Computed values

Q: What does PBE give for a (10-10)-oriented Hf2ZrTa3N6 surface (P-62m) (13.7 Å thick layer)?
A: The mean distance to the nearest neighbour is 2.167 Å, the distance between the film's outermost nuclei is 12.25 Å and the shortest distance between two atoms is 2.019 Å.

Task: estimate the Stillinger-Weber (force field) result for ordered ZnSe0.5Te0.5 (Pmn21) (remark: without LO-TO splitting).
Answer: top optical phonon 320 cm-1

Task: estimate the LDA result for ordered Hf1.5Ti1.5N2O3 (Amm2).
Answer: bulk modulus 202 GPa

Q: What does r2SCAN give for a (100) film of NbMnGe4 (about 8 Å thick ({001} on the underlying tetragonal axes)) (remark: doubtful)?
A: The work function is 4.56 eV.

Task: estimate the PBE result for Lu2InSbO6 (R3).
Answer: bulk modulus 127 GPa

Task: estimate the HSE06@PBE result for a (100)-oriented Mg3H2Cl4 surface (I4/mmm) (14.6 Å thick layer).
Answer: calculated band gap 5.22 eV

Q: What does SevenNet-l3i5 (machine-learned potential) give for Co on the Fe site (14-fold site) in Fe6Al2C (P4/mmm) (1 in every 24 substituted)?
A: The substitution energy is -0.17 eV.

Task: estimate the PBE result for ordered Sn0.25Ge0.75S0.5Te0.5 (Pm).
Answer: elastic Debye temperature 198.0 K

Q: What does PBEsol give for neutral interstitial Cu in MgHgZnTe3 (P3m1) (24-atom simulation cell, with respect to the elemental phases) (remark: doubtful)?
A: The defect formation energy is 1.27 eV.

Q: What does LDA give for Zn on the Al site in ordered Sc0.5In0.125Al0.25Ga0.125N (P2/m) (1 in every 4 substituted)?
A: The calculated widest gap near the Fermi level is 0.796 eV and the calculated gap between filled and empty levels is 0.000 eV.

Q: What does PBEsol+D3(BJ) give for P on the S site in Janus SnSSe (P3m1) (1 in every 9 substituted)?
A: The calculated widest gap near the Fermi level is 0.287 eV and the calculated gap between filled and empty levels is 0.000 eV.
Experiment gives SnSSe (alloy, P-3m1) a band gap of 1.59 eV (nanostructure, diffuse reflectance).

Q: What does PBE give for SbO2F (P42/mmc) (remark: doubtful)?
A: The density of states within about 0.4 eV of the Fermi level is 0.172 states/eV per atom.

Task: estimate the PBE+D3(BJ) result for a (010)-oriented BaSeS surface (Cc) (9.6 Å thick layer) (remark: doubtful: it includes the strain energy of another functional's geometry).
Answer: surface energy 0.72 J/m2

Task: estimate the MACE-MPA-0 (machine-learned potential) result for MgTaNbO6 (P-421m) (remark: without LO-TO splitting).
Answer: top optical phonon 855 cm-1

Q: What does LDA give for MgHf2N3I (P4/mmm)?
A: The density of states within about 0.2 eV of the Fermi level is 0.224 states/eV per atom.

Task: estimate the PBEsol result for ordered Ta0.5Nb0.5C (P-6m2).
Answer: density of states within about 0.4 eV of the Fermi level 0.739 states/eV per atom